Calculated properties

Formula; Symmetry; System; Functional; Remark; Result; expt.
HfCl3; R-3, no. 148; -; rSCAN; -; electronic density of states at the Fermi level N(EF) 0.763 states/eV per atom; -
Si5C7; Cm; -; DFT-r2SCAN; -; "min. Si–1NN distance 1.785 Å; longest Si–neighbour distance in the first coordination sphere 2.769 Å"; -
berndtite (SnS2); P-3m1, no. 164; +3% isotropic strain within the (0001) plane; PET-OMAD-S+D3(BJ) (machine-learned potential); -; "E_strain 15.65 meV atom⁻¹; mean in-plane stress (negative in compression) 3.797 GPa"; -
HgZn3S3Te; Cm, no. 8; +0.75% strain applied along the [001] axis; DFT (LDA); -; theoretical electronic band gap 0.0 eV; -
WN; P63/mmc, no. 194; -; rev-vdW-DF2; -; "average DOS within approximately ±0.2 eV of the Fermi level 0.317 states/eV per atom; relative energy vs. the I4/mmm polymorph -158.9 meV atom⁻¹"; -
KLiTa2O6; R3, no. 146; -; MACE-MPA-0 (machine-learned potential); -; lowest Γ-point phonon frequency excluding acoustic modes (imaginary reported as negative) 48.58 cm^-1; -
HfP2S6; Fdd2; -1% biaxial strain in the (001) plane; DFT-PBEsol; doubtful; CBM effective mass 1.76 mₑ; -
alpha-MnS; Fm-3m, no. 225; -; SevenNet-l3i5 (machine-learned potential); not the ground state; "isotropic aggregate VP 4.908 km s⁻¹; aggregate shear-wave velocity VS 3.062 km s⁻¹; Debye temperature from elastic constants 392.4 K"; Debye temperature = 420 K (NaCl type, from elastic constants)
NiAg; R-3m, no. 166; +1% strain applied along the [0001] axis; WC; -; Fermi-surface average of vF 3.086 10⁵ m/s; -
NiSe; Fm-3m, no. 225; pressurized to 3 GPa; SevenNet-0 (machine-learned potential); -; "Voigt–Reuss–Hill shear modulus 28.90 GPa; E_VRH 79.85 GPa; elastic stiffness coefficient c11 199.6 GPa; elastic stiffness coefficient c12 68.74 GPa; elastic stiffness coefficient c44 15.51 GPa; Poisson's ratio (Voigt–Reuss–Hill average) 0.382"; -
WTiSi2; Pmm2, no. 25; under biaxial strain of +2% in the (001) plane, other dimensions fixed; PET-MAD-S 1.6 (machine-learned potential); -; "E_strain 14.82 meV atom⁻¹; mean in-plane stress (negative in compression) 7.822 GPa"; -
ZrSe2; -; atomically thin sheet, εyy = +6%, other strain components zero, y in-plane and ⊥ shortest lattice vector; HSE06@PBE; -; IP 6.0 eV; -
Pb6SeTe5; P-3m1; -2% uniaxial strain along [11-20]; DFT-PBEsol; doubtful; reciprocal of the direction-averaged inverse hole effective mass 0.101 mₑ; -
Ti3NbSi2Ge2; Pmmm; -; DFT-PBE; -; average DOS within approximately ±0.2 eV of the Fermi level 0.612 states/eV per atom; -
Au2Ga3AlP6; Cm, no. 8; -; PET-OMat-S (machine-learned potential); -; "Voigt–Reuss–Hill shear modulus 25.38 GPa; E_VRH 68.01 GPa; Poisson's ratio (Voigt–Reuss–Hill average) 0.340; isotropic aggregate VP 4.405 km s⁻¹; aggregate shear-wave velocity VS 2.170 km s⁻¹; Debye temperature from elastic constants 263.1 K"; -
SnZnS2; P4/mmm, no. 123; -; DFT-PBEsol; -; formation energy per atom -0.2 eV atom⁻¹; -
hexagonal InGaO3; -; -; DFT-r2SCAN; -; "theoretical density 6.713 g/cm³; average nearest-neighbour interatomic distance 1.988 Å; lattice parameter along the a axis 3.321 Å; c 12.05 Å; mean In-site bond distance (CN = 7) 2.305 Å"; a = 3.31, c = 12.039 Å (diffraction)
Zr3NbC4; R-3m, no. 166; +1.2% strain applied along the [1-100] axis; DFT-PBE; -; "average DOS within approximately ±0.2 eV of the Fermi level 0.272 states/eV per atom; E_strain 2.196 meV atom⁻¹; axial stress under uniaxial loading (tensile positive) 4.814 GPa"; -
Co4InTl; P-6m2; at 4 GPa; DFT-r2SCAN; -; "average DOS within approximately ±0.2 eV of the Fermi level 1.227 states/eV per atom; spin polarization around the Fermi energy -72.72 %; maximum site-projected spin moment 1.914 μB"; -
In5GaP6; P-4m2, no. 115; -; DFT-PBE; -; theoretical minimum direct band gap 0.516 eV; -
NbNiSi; F-43m, no. 216; -; MACE-MPA-0 (machine-learned potential); -; bulk elastic modulus 176 GPa; -
LuScB2S6; R-3, no. 148; -; DFT-PBEsol; -; theoretical electronic band gap 1.6 eV; -
wurtzite CdS; P63mc; -; DFT-PBE; -; "elastic stiffness coefficient c13 37.94 GPa; elastic stiffness coefficient c33 87.41 GPa; elastic stiffness coefficient c44 15.18 GPa; Poisson's ratio (Voigt–Reuss–Hill average) 0.355; isotropic aggregate VP 4.089 km s⁻¹; aggregate shear-wave velocity VS 1.941 km s⁻¹"; C13 = 51 GPa, C33 = 91.83 GPa (hexagonal, single crystal, 298 K), C44 = 15.04 GPa (hexagonal, single crystal, constant electric field), Poisson's ratio = 0.38 (hexagonal, 293 K, polycrystal average from single-crystal data), longitudinal speed of sound = 4.25 km/s (single crystal, low temperature, resonant Brillouin scattering), transverse speed of sound = 1800 m/s (hexagonal, class 6mm, piezoelectrically stiffened shear mode v4D)
HfZrO4; P21/m; -1.5% biaxial strain in the (010) plane, other dimensions held; WC; -; theoretical minimum direct band gap 4.225 eV; -
hcp Al; P63/mmc, no. 194; +0.5% isotropic strain within the (0001) plane; EAM (force field); -; lowest Γ-point phonon frequency excluding acoustic modes (imaginary reported as negative) 119.0 cm^-1; -
Ba2LaTaS6; Fm-3m; at 4 GPa; MACE-MPA-0 (machine-learned potential); -; "Voigt–Reuss–Hill shear modulus 22.22 GPa; E_VRH 60.99 GPa; elastic stiffness coefficient c11 158.8 GPa; elastic stiffness coefficient c12 40.28 GPa; elastic stiffness coefficient c44 9.87 GPa"; -
BaSr2MgGe2O8; P-3m1, no. 164; under biaxial strain of -4.5% in the (0001) plane, other dimensions fixed; GLLB-SC; -; CBM effective mass 0.48 mₑ; -
Sc2AlN3; P-3m1, no. 164; -; DFT-PBEsol; -; "elastic stiffness coefficient c33 484.0 GPa; elastic stiffness coefficient c44 147.0 GPa"; -
VGe3; Pm-3n; -; r2SCAN+rVV10; -; magnetic moment 0.5 μB per atom; -
WSe3; Pm-3m, no. 221; -; DFT (LDA); -; "elastic stiffness coefficient c44 15.59 GPa; Poisson's ratio (Voigt–Reuss–Hill average) 0.335; isotropic aggregate VP 4.659 km s⁻¹; aggregate shear-wave velocity VS 2.320 km s⁻¹; Debye temperature from elastic constants 253.8 K"; -
ordered Cs0.5K0.5; Pm-3m, no. 221; under biaxial strain of -3% in the (001) plane, other dimensions fixed; PET-OMat-S (machine-learned potential); -; "E_strain 3.717 meV atom⁻¹; mean in-plane stress (negative in compression) -0.249 GPa"; -
ordered Si0.5Sn0.5; Cm, no. 8; -0.75% isotropic strain within the (001) plane; DFT-r2SCAN; -; "lattice parameter along the a axis 13.93 Å; lattice parameter b 4.179 Å; c 6.044 Å; theoretical density 4.579 g/cm³; average nearest-neighbour interatomic distance 2.484 Å; min. Si–1NN distance 2.343 Å"; -